{"compound": "Li3N", "space_group": "P6/mmm", "system": "-3% biaxial strain in the (10-10) plane", "method": "PBEsol", "V/N [Å³/atom]": 10, "lab value": "unstrained Li3N (P6/mmm): volume = 11.36 Å³/atom (diffraction)"}
{"compound": "NiPt2IrGe2", "space_group": "P-4m2, No. 115", "method": "PBE", "ρ [g/cm³]": 14.56, "average nearest-neighbor distance [Å]": 2.441, "lattice parameter along the a axis [Å]": 3.750, "cell parameter along the c axis [Å]": 6.375, "avg. NN distance at the Pt site (13 neighbors) [Å]": 2.925}
{"compound": "Ba2LaRuO6", "space_group": "R-3", "system": "at 2.5 GPa", "method": "PBEsol", "total magnetic moment per atom [μ_B/atom]": 0.3}
{"compound": "CsMgF3", "space_group": "Pm-3m", "system": "-3% uniaxial strain along [111]", "method": "r²SCAN", "computed band gap E_g [eV]": 8.0}
{"compound": "SrSbP", "space_group": "P4/nmm", "system": "+2.4% biaxial strain in the (001) plane", "method": "LAK", "V/N [Å³/atom]": 31}
{"compound": "GaRu2P", "space_group": "P2_1, No. 4", "method": "MACE-MPA-0 (machine-learned potential)", "shear modulus (VRH average) [GPa]": 75.09, "polycrystalline Young's modulus (Hill) [GPa]": 195.8, "ν (Hill average)": 0.303, "longitudinal wave velocity of the polycrystalline aggregate [km/s]": 5.397, "S-wave velocity of the polycrystalline material [km/s]": 2.866, "elastic-constant Debye temperature T_D [K]": 398.0}
{"compound": "rhombohedral Al4C3", "system": "biaxially strained by +0.8% in the (0001) plane", "method": "HSE06@PBE", "computed smallest direct gap [eV]": 2.985}
{"compound": "SnCa2PBr3", "space_group": "P4/mmm, No. 123", "method": "r²SCAN+rVV10", "computed band gap E_g [eV]": 0.0}
{"compound": "Mo3VSe4Te4", "space_group": "Cm", "method": "r²SCAN+rVV10", "enthalpy of formation [eV atom⁻¹]": -0.5}
{"compound": "HgPtSb3", "space_group": "I4mm, No. 107", "method": "LDA", "remark": "doubtful: it includes the strain energy of another functional's geometry", "enthalpy of formation [eV atom⁻¹]": 0.1}
{"compound": "ordered Ta0.5Nb0.5O2", "space_group": "Cmmm, No. 65", "method": "PET-OMat-S (machine-learned potential)", "lowest zone-centre optic mode frequency (negative when imaginary) [cm-1]": 95.26}
{"compound": "Co2Pt2PdNi", "space_group": "C2/m", "system": "+1% biaxial strain in the (001) plane, other dimensions held", "method": "BLYP", "density of states N(E) averaged over approximately E_F ± 0.2 eV [states/eV per atom]": 1.133, "spin polarization ratio near the Fermi energy [%]": -64.11, "largest atomic spin magnetic moment [μ_B]": 1.920}
{"compound": "In2B3N3As2", "space_group": "R3m, No. 160", "system": "external pressure of 4.5 GPa", "method": "r²SCAN+rVV10", "remark": "doubtful", "density of states N(E) averaged over approximately E_F ± 0.2 eV [states/eV per atom]": 0.143}
{"compound": "Zr3NbO8", "space_group": "I4/mmm, No. 139", "method": "PBE", "lattice parameter along the a axis [Å]": 5.090, "cell parameter along the c axis [Å]": 10.18, "ρ [g/cm³]": 6.231, "average nearest-neighbor distance [Å]": 2.191}
{"compound": "ordered Sn0.2Si0.8", "space_group": "Imma, No. 74", "method": "PET-MAD-S 1.6 (machine-learned potential)", "V/N [Å³/atom]": 23}
{"compound": "antifluorite Mg2Ge", "method": "GW (G₀W₀@PBE)", "computed band gap E_g [eV]": 0.6, "lab value": "band gap = 0.57 eV (CaF2 type, indirect, optical)"}